First-principles data

| crystal | symmetry | system | observed | functional | result |
|---|---|---|---|---|---|
| Cu3Sn4O12 | #204 | - | - | DFT (r2SCAN) | a-axis length 7.599 angstrom; volumetric mass density 6.489 g/cm3; mean distance to the closest neighbouring atom 1.918 angstrom |
| In2GaP3 | #119 | (110)-plane biaxial strain: -1% | - | DFT-PBEsol | a-axis length 4.047 angstrom; unit cell dimension c 17.09 angstrom; volumetric mass density 4.657 g/cm3; mean distance to the closest neighbouring atom 2.452 angstrom; d_min(Ga–first shell) 2.388 angstrom; longest Ga bond length in the first coordination shell 2.388 angstrom |
| Ga2Al2AsSb3 | #160 | under uniaxial strain of -2.25% in the [0001] direction | - | DFT (r2SCAN) | a-axis length 4.285 angstrom; unit cell dimension c 40.92 angstrom; volumetric mass density 4.849 g/cm3; mean distance to the closest neighbouring atom 2.571 angstrom; d_min(Al–first shell) 2.561 angstrom; longest Al bond length in the first coordination shell 2.640 angstrom |
| GeSiO4 | P-6m2 | - | - | DFT (r2SCAN) | a-axis length 5.420 angstrom; unit cell dimension c 8.846 angstrom; volumetric mass density 2.431 g/cm3; mean distance to the closest neighbouring atom 1.631 angstrom |
| Sc2CuS3Se | P-6m2 | -1.5% uniaxial strain along [11-20] | - | PBE+D3(BJ) | a-axis length 3.754 angstrom; unit cell dimension c 12.06 angstrom; volumetric mass density 3.750 g/cm3; mean distance to the closest neighbouring atom 2.424 angstrom; d_min(S–first shell) 2.155 angstrom; longest S bond length in the first coordination shell 2.471 angstrom |
| MgGePb2N4 | #5 | - | - | DFT-PBEsol | a-axis length 7.294 angstrom; b 9.091 angstrom; unit cell dimension c 5.170 angstrom; volumetric mass density 7.748 g/cm3; mean distance to the closest neighbouring atom 2.025 angstrom |
| SbTaSe4 | P-6m2 | -2% biaxial strain in the (0001) plane | - | PBE+D3(BJ) | a-axis length 3.451 angstrom; unit cell dimension c 13.13 angstrom; volumetric mass density 7.587 g/cm3; mean distance to the closest neighbouring atom 2.685 angstrom; d_min(Se–first shell) 2.602 angstrom; longest Se bond length in the first coordination shell 2.768 angstrom |
| GaB2N2P | #8 | under an applied pressure of 15 GPa | - | rev-vdW-DF2 | a-axis length 13.18 angstrom; b 2.884 angstrom; unit cell dimension c 7.158 angstrom; volumetric mass density 3.949 g/cm3; mean distance to the closest neighbouring atom 1.533 angstrom; d_min(Ga–first shell) 1.811 angstrom |
| AgPbSn | #69 | - | - | DFT (r2SCAN) | a-axis length 5.779 angstrom; b 9.941 angstrom; unit cell dimension c 10.45 angstrom; volumetric mass density 9.602 g/cm3; mean distance to the closest neighbouring atom 3.011 angstrom |
| TiTaN2 | #156 | (0001)-plane biaxial strain: +2.4% | - | DFT (r2SCAN) | a-axis length 3.262 angstrom; unit cell dimension c 5.587 angstrom; volumetric mass density 8.286 g/cm3; mean distance to the closest neighbouring atom 1.982 angstrom; d_min(Ta–first shell) 2.015 angstrom; longest Ta bond length in the first coordination shell 2.121 angstrom |
| CdSnSSe | #123 | under an applied pressure of 3 GPa | - | DFT-PBE | a-axis length 4.054 angstrom; unit cell dimension c 5.612 angstrom; volumetric mass density 6.162 g/cm3; mean distance to the closest neighbouring atom 2.806 angstrom; d_min(Sn–first shell) 2.806 angstrom; longest Sn bond length in the first coordination shell 2.866 angstrom |
| SnGe3SSe3 | Pm | +3.6% uniaxial strain along [010] | - | rev-vdW-DF2 | a-axis length 4.291 angstrom; b 4.045 angstrom; volumetric mass density 5.232 g/cm3; mean distance to the closest neighbouring atom 2.569 angstrom; d_min(Ge–first shell) 2.398 angstrom; longest Ge bond length in the first coordination shell 2.648 angstrom |
| Y3ReB7 | #63 | (001)-plane biaxial strain: -0.8% | Y3ReB7 (Cmcm): a = 3.537, b = 15.859, c = 9.396 Å (diffraction, on the paper's own axes) | DFT-PBEsol | a-axis length 3.473 angstrom; b 15.56 angstrom; unit cell dimension c 9.338 angstrom; volumetric mass density 6.956 g/cm3; mean distance to the closest neighbouring atom 2.070 angstrom; d_min(B–first shell) 1.762 angstrom |
| PtSnV2Se8 | #156 | - | - | rev-vdW-DF2 | a-axis length 3.647 angstrom; unit cell dimension c 23.00 angstrom; volumetric mass density 6.564 g/cm3; mean distance to the closest neighbouring atom 2.572 angstrom |
| Al7CCl12 | #148 | under an applied pressure of 8 GPa | - | DFT-PBE | a-axis length 12.10 angstrom; unit cell dimension c 8.516 angstrom; volumetric mass density 2.890 g/cm3; mean distance to the closest neighbouring atom 2.276 angstrom; mean Al-site bond distance (CN = 6) 2.420 angstrom |
| Na2TaNbO6 | #38 | under uniaxial strain of +0.8% in the [010] direction | - | DFT-PBE | a-axis length 7.894 angstrom; b 5.682 angstrom; unit cell dimension c 5.669 angstrom; volumetric mass density 5.431 g/cm3; mean distance to the closest neighbouring atom 2.038 angstrom; d_min(Ta–first shell) 1.932 angstrom |